Computed values

crystal	space group	method	remark	energy of formation [eV/atom]	experiment
Y3TiN4	Cmmm	r2SCAN	-	-1.84	-
Zn3SeTe2	Pmm2	vdW-DF3-opt2	doubtful: it includes the strain energy of another functional's geometry	-0.47	-
Li2TlAs	Fm-3m	LDA	-	-0.45	-
Sc6Ru2LiAg3	I4mm	r2SCAN	-	-0.39	-
LaPbSbO6	P312	r2SCAN	-	-2.04	-
SrGa3	R-3m	HSE06	doubtful: it includes the strain energy of another functional's geometry	-0.35	-
RhCu2	P-62m	LDA	doubtful: it includes the strain energy of another functional's geometry	0.21	-
NbRu3RhAl3	Amm2	HSE06	doubtful: it includes the strain energy of another functional's geometry	-0.99	-
ReRu2	P63/mmc	PET-OMat-S (machine-learned potential)	-	-0.05	-
B2 IrAl	Pm-3m	r2SCAN	-	-1.04	formation enthalpy -185.5 kJ/mol (powder, direct synthesis calorimetry)
Ga2InN2As	P3m1	r2SCAN+D3(BJ)	-	-0.19	-
Cr4Ga	I4/m	r2SCAN	-	0.19	-
Cs2MoCl4Br2	I4/mmm	LDA	-	-1.60	-
Na2YScS4	P2/m	MACE-MPA-0 (machine-learned potential)	-	-1.80	-
Ag2LiRhH6	P-3m1	r2SCAN+D3(BJ)-ATM	-	-0.07	-
RbNaZnF6	P312	PET-MAD-S 1.6 (machine-learned potential)	-	-2.14	-
Sc2O	P63mc	LDA	-	-2.26	-
CsBrF2	P63/mmc	PET-MAD-S 1.6 (machine-learned potential)	-	-1.96	-
CsRbHgO2	I4mm	LAK	-	-1.15	-
CaCuAg	Imma	r2SCAN+rVV10	-	-0.12	-
Rb2LuGaBr5Cl	P1	PET-OMAD-S (machine-learned potential)	-	-1.62	-
Pb3Ge4S3Se4	R3m	LDA	-	-0.39	-
BaIrH6	R-3m	PBEsol	-	-0.16	-
Na3YO3	Pm-3m	HSE06	-	-2.20	-
Ni3Sn	P63/mmc	PET-OMat-S (machine-learned potential)	-	-0.18	formation enthalpy -93.8 kJ/mol (LT, 298 K)
ScZn2	P-62m	r2SCAN+SOC	-	-0.40	-
Ge4S3Te	C2/m	LDA	-	-0.36	-
Ta2Ni	Fmmm	HSE06	-	-0.06	-
TiZrTaSe6	P3m1	vdW-DF3-opt2	-	-1.12	-
LaCuSn3	I4mm	LDA	doubtful: it includes the strain energy of another functional's geometry	-0.37	-
GaSiO3	P-31m	PBEsol	-	-2.39	-
MoSe3	Im-3	PBEsol	-	-0.32	-